Calculated properties

BeCuGaS3 (Cc), on the lattice of BeCuGaSe3 by DFT-r2SCAN (remark: doubtful) → orientationally averaged effective hole mass (harmonic average) 0.878 m_0
GaIn$_7$P$_5$Sb$_3$ (R3m), (0001) in-plane biaxial strain of +1.5% by DFT-r2SCAN → computed bandgap 0.00 eV
ZrCuAu$_2$Te$_4$ (I-42m) by PET-MAD-S 1.6 (machine-learned potential) (remark: doubtful: the cell is unstable against strain in DFT) → elastic tensor component C$_{11}$ 59.82 GPa, elastic tensor component C$_{12}$ 64.60 GPa, elastic tensor component C$_{13}$ 52.50 GPa, elastic tensor component C$_{33}$ 58.85 GPa, elastic tensor component C$_{44}$ 8.74 GPa
Cu$_2$USi$_2$ (P4/nmm), under biaxial strain of +3% in the (100) plane, other dimensions fixed by DFT-HSE06 → computed bandgap 0.00 eV; vs measured: unstrained Cu2USi2 (I4/mmm): band gap = 0 eV (a metal, no gap)
Ag$_3$IrSr$_4$ (R-3m) by PET-OMat-S (machine-learned potential) (remark: without LO-TO splitting) → top zone-centre optical mode 132 cm⁻¹
Pb$_4$BeMgS$_6$ (Cm) by PET-MAD-S 1.6 (machine-learned potential) → E$_{form}$ -0.88 eV per atom
PdNiSrSi (R3m) by DFT-PBEsol → N(E) within ~0.2 eV of E$_F$ 0.556 states/eV per atom, Fermi velocity averaged over the Fermi surface 5.728 10⁵ m/s
CoPt3 (Pm-3m), spins tetrahedral by DFT-PBEsol → average nearest-neighbor distance ⟨d$_{NN}$⟩ 2.707 Å
CuNi$_2$Ru$_3$ (P4mm), (001) in-plane biaxial strain of -2.25% by EV93 → computed bandgap 0.00 eV
Al$_3$Ag$_4$MgCa$_2$ (P-4m2) by DFT (LDA) → N(E) within ~0.2 eV of E$_F$ 0.472 states/eV per atom
AlFe$_6$Ge (P-6m2), alternating spin-up and spin-down (0001) planes by LDA (VWN) → net magnetization 0.00 μB per atom
MgCaLi$_2$Br$_6$ (R3), at the lattice parameters of Li$_2$CaMgCl$_6$ by DFT-PBEsol → G$_{VRH}$ 18.98 GPa, VRH-averaged elastic modulus E 51.54 GPa, elastic tensor component C$_{11}$ 84.93 GPa, elastic tensor component C$_{12}$ 49.47 GPa, elastic tensor component C$_{13}$ 49.05 GPa
COSe (R3m), at the lattice parameters of COS by vdW-DF3-opt1 → computed minimum vertical band gap 3.701 eV
Ba2TaGeO6 (P4/mmm) by MS-PBEl → atomic volume 14.0 Å³/atom
GaCsTe$_2$ (Ama2), shear strain of +1.5% between the [100] and [001] directions by DFT-r2SCAN → computed bandgap 1.74 eV
Nb6GeSb (Pm-3) by DFT-HSE06 → computed bandgap 0.00 eV